CsSc(SeO3)2 (Pnma): calculated and measured properties

Band gap: calculated: an optimally tuned hybrid with spin-orbit coupling, on the r²SCAN structure 7.05 eV; PBEsol 4.24 eV; PBE0 6.65 eV; optB88-vdW 4.21 eV; SCAN 4.73 eV; HSE06 5.86 eV; r²SCAN+D3 4.75 eV; r²SCANh 5.64 eV; r²SCANh, on the r²SCAN structure 5.61 eV; rev-vdW-DF2 4.21 eV; LDA 4.21 eV; r2SCAN 4.76 eV; HISS, on the r²SCAN structure 6.61 eV; MS2 4.71 eV | expt.: 5.2 eV (optical gap, 298 K, UV-vis diffuse reflectance)
Volume: calculated: revTPSS 18.02 Å³/atom; r²SCAN0 17.22 Å³/atom; PBE+D3 17.41 Å³/atom; LDA 16.06 Å³/atom; PBE0 17.91 Å³/atom; HSE06 17.89 Å³/atom; PBEsol 17.24 Å³/atom; r2SCAN 17.41 Å³/atom; BEEF-vdW 18.6 Å³/atom; rev-vdW-DF2 17.14 Å³/atom; r²SCANh 17.32 Å³/atom; r²SCAN+rVV10 16.74 Å³/atom; optB88-vdW 17.13 Å³/atom; PBE 18.49 Å³/atom | expt.: 17.12 Å³/atom (298 K, diffraction)